Calculated properties

Compound	Space group	Case	measured	Functional	Remark	ω_max(Γ) [cm⁻¹]
Sb2S5	C2/c	-	-	DFT-HSE06	without LO-TO splitting	373
hexagonal Na₂CO₃ (disodium carbonate)	P6₃/mcm, hexagonal	-	Na2CO3 (C2/m): highest zone-centre phonon 1425 cm⁻¹ (film, 80 K, infrared absorption)	DFT-PBEsol	without LO-TO splitting	1408
tetragonal Ag₂S₂Sr	I4₁/amd, tetragonal	+2% uniaxial strain along [110], other dimensions held	-	DFT-PBEsol	without LO-TO splitting	347
BeZn3SeTe3	R3m	-	-	DFT-r2SCAN	without LO-TO splitting	479